| Compound | Symmetry | experiment | Method | Cell volume per atom [Å³/atom] |
|---|---|---|---|---|
| Ni5As | C2/m | - | r²SCAN | 10.9 |
| monoclinic Tl<sub>2</sub>AgRuCl<sub>6</sub> | C2/m | - | r2SCAN+rVV10 | 24.8 |
| monoclinic RbV<sub>2</sub>O<sub>6</sub>H | C2/c | - | r²SCAN | 18.0 |
| monoclinic C<sub>4</sub>H<sub>14</sub>Cl<sub>2</sub>N<sub>2</sub>OV | C2/c | volume 10.23 Å³/atom (180 K, diffraction) | r2SCAN+rVV10 | 9.7 |
| monoclinic CsTl<sub>2</sub>MnI<sub>8</sub> | P2/m | - | r2SCAN+U+rVV10 | 37.9 |
| C36H36N2Si2 | P-1 | - | r2SCAN+rVV10 | 9.8 |
| tetragonal BaAgTe<sub>2</sub>Se<sub>4</sub> | I-42m | - | r2SCAN+rVV10 | 28.3 |
| orthorhombic LiSnRuO<sub>4</sub> | Imma | - | r²SCAN | 11.4 |
| rhombohedral Sr<sub>2</sub>PtGa | R3m | - | r2SCAN+rVV10 | 33.3 |
| tetragonal Mg<sub>2</sub>Zr<sub>2</sub>Zn | I4/mmm | - | r²SCAN | 20.6 |
| orthorhombic Ni<sub>2</sub>Cu<sub>3</sub>Al | Cmmm | - | r²SCAN | 11.3 |
| monoclinic C<sub>18</sub>H<sub>15</sub>NO<sub>5</sub> | Cc | - | r2SCAN+rVV10 | 9.7 |
| monoclinic Bi<sub>2</sub>CoSnO<sub>6</sub> | P2<sub>1</sub>/c | - | r2SCAN+U | 12.9 |
| LaScCu2Ga2 | P-3m1 | - | r²SCAN | 19.3 |
| monoclinic C<sub>5</sub>H<sub>12</sub>CdCl<sub>3</sub>N | Cc | volume 11.19 Å³/atom (233 K, diffraction) | r2SCAN+rVV10 | 10.4 |
| ScTe | Fm-3m | ScTe (P63/mmc): volume 24.71 Å³/atom (293 K, diffraction) | r2SCAN+rVV10 | 25.1 |
| orthorhombic Ca<sub>12</sub>MgPd<sub>5</sub> | Immm | - | r²SCAN | 29.6 |
| BaAg8Se6 | R-3 | - | r2SCAN+rVV10 | 24.5 |
| Pt4AgZn5 | P4/mmm | - | r²SCAN | 14.5 |
| Nb2S2IBr | Imm2 | - | r2SCAN+rVV10 | 23.9 |
| US2I2 | C2/m | - | r2SCAN+rVV10 | 34.9 |
| Na2Li2NpO4 | C2/m | - | r2SCAN+U | 13.3 |
| monoclinic Tl<sub>2</sub>SrBe<sub>2</sub>F<sub>8</sub> | C2 | - | r2SCAN+rVV10 | 14.2 |
| orthorhombic Rb<sub>3</sub>NbPo<sub>2</sub>Se<sub>2</sub> | Fmm2 | - | r2SCAN+rVV10 | 40.2 |
| monoclinic CuAsF<sub>6</sub> | C2/m | - | r²SCAN | 13.7 |
| γ-chlorpropamide (C<sub>10</sub>H<sub>13</sub>ClN<sub>2</sub>O<sub>3</sub>S) | - | - | r2SCAN+rVV10 | 9.9 |
| tetragonal La<sub>4</sub>CoAg<sub>3</sub> | P4/mmm | - | r²SCAN | 26.5 |
| monoclinic KSrCuI<sub>4</sub> | P2<sub>1</sub>/m | - | r2SCAN+rVV10 | 37.0 |
| triclinic ReH<sub>7</sub>C<sub>2</sub>O<sub>5</sub> | P-1 | volume 9.44 Å³/atom (193 K, diffraction) | r2SCAN+rVV10 | 8.9 |
| tetragonal HfAu<sub>3</sub> | I4/mmm | - | r²SCAN | 18.0 |
| monoclinic Ni<sub>4</sub>Ir<sub>2</sub>Pt<sub>3</sub> | C2/m | - | r²SCAN | 13.3 |
| RaTiSi3O9 | P-6c2 | - | r²SCAN | 13.7 |